DFT results

Within r²SCAN+SOC, Pd6In3Hf2Ga (Cmmm) is found to have an E$_{form}$ of -0.65 eV atom⁻¹.
gallium monoarsenide (P4$_{2}$/mnm, #136) was studied in GFN1-xTB (tight binding), where its cell volume per atom equals 25.4 Å³ per atom. Experimentally, GaAs (F-43m) has a volume of 22.59 Å³/atom (diffraction).
Within MEAM (force field), L11 CuPt (R$\bar{3}$m, #166) ((11$\bar{2}$0) plane strained biaxially by +1.5%) is found to have an E$_{strained}$ − E$_{unstrained}$ of 4.866 meV atom⁻¹ and a half-trace of the in-plane stress tensor (compression negative) of 3.728 GPa.
CdY (R$\bar{3}$m, #166) was studied in DFT (LDA), where its density of states N(E) averaged over approximately E$_{F}$ ± 0.4 eV equals 0.963 states/eV per atom.
Within HISS, Pb$_{2}$SBr$_{2}$ (R$\bar{3}$m, #166) is found to have a calculated band gap of 2.30 eV.
AlB$_{2}$PAs$_{2}$ (Imm2, #44) was studied in DFT-r2SCAN, where its E$_{form}$ equals -0.22 eV atom⁻¹.
Within DFT (LDA), diyttrium triselenide (C2/c, #15) is found to have a cell volume per atom of 26.7 Å³ per atom.
GaInZn$_{2}$Ag$_{4}$ (Cmmm, #65) was studied in rev-vdW-DF2 (remark: doubtful: it includes the strain energy of another functional's geometry), where its mixing enthalpy with respect to I4/mmm Ag$_{2}$ZnIn and I4/mmm Ag$_{2}$ZnGa equals 4.953 meV atom⁻¹.
MgIn2 (Cmmm) was studied in DFT-PBEsol, where its cell volume per atom equals 23.9 Å³ per atom.
CaInCl3 (Cmcm) was studied in vdW-DF-cx, where its cell volume per atom equals 27.6 Å³ per atom.
Within HSE06+D3(BJ), Al$_{3}$Ga$_{3}$TeSe$_{2}$S$_{3}$ (P31m, #157) ((0001) plane strained biaxially by +2%) is found to have a calculated band gap of 1.76 eV.
Within DFT (LDA), HfSSe (P3m1, #156) is found to have a cell volume per atom of 21.9 Å³ per atom.
Within HSE06+D3(BJ), skippenite (Bi$_{2}$Se$_{2}$Te) (R$\bar{3}$m, #166) ((0001) plane strained biaxially by +1.5%) is found to have a cell volume per atom of 29.3 Å³ per atom. When unstrained Bi2Se2Te (R-3m) is measured, the volume is 29.43 Å³/atom (diffraction).
tetragonal hafnium(IV) oxide was studied in DFT-r2SCAN, where its calculated band gap equals 5.29 eV. Experiment gives HfO2 (phase not stated) a band gap of 5.8 eV.
AISe (R$\bar{3}$m, #166) ((11$\bar{2}$0) plane strained biaxially by -0.75%) was studied in optB88-vdW, where its density of states N(E) averaged over approximately E$_{F}$ ± 0.2 eV equals 0.340 states/eV per atom and its average electron speed at the Fermi level equals 4.064 10⁵ m/s.
calcium indium oxide (Fd$\bar{3}$m, #227) was studied in DFT-PBEsol (remark: doubtful), where its directional harmonic mean hole mass ⟨1/m$_{h}$*⟩⁻¹ equals 1.791 m_e.